Simulation summary

1. β-silver iodide: DFT-HSE06 theoretical minimum vertical gap between the valence and conduction bands 2.53 eV; vs lab value: band gap 2.8 eV (wurtzite, 300 K)
2. LiAl<sub>3</sub>O<sub>6</sub>H<sub>2</sub> in R3m: DFT-HSE06 theoretical minimum vertical gap between the valence and conduction bands 7.98 eV
3. 2H-tungsten disulfide: DFT-HSE06 theoretical minimum vertical gap between the valence and conduction bands 2.24 eV; vs lab value: smallest direct gap 1.97 eV (spectroscopic ellipsometry)
4. NaP<sub>4</sub>N<sub>7</sub> in C2/c: DFT-HSE06 theoretical minimum vertical gap between the valence and conduction bands 5.73 eV
5. CsInO2 in Pbca: DFT-HSE06 theoretical minimum vertical gap between the valence and conduction bands 3.50 eV
6. ZnBe2S3 in Cmc21: DFT-HSE06 theoretical minimum vertical gap between the valence and conduction bands 4.95 eV, theoretical density 3.11 g/cm3, E<sub>hull</sub> (compound itself excluded from the hull) 17 meV/atom
7. CuCsPTe<sub>2</sub>Se in P2<sub>1</sub>/c: DFT-HSE06 theoretical minimum vertical gap between the valence and conduction bands 1.91 eV, theoretical band gap including spin-orbit coupling 1.71 eV
8. monoclinic lanthanum tantalate: DFT-HSE06 theoretical minimum vertical gap between the valence and conduction bands 5.17 eV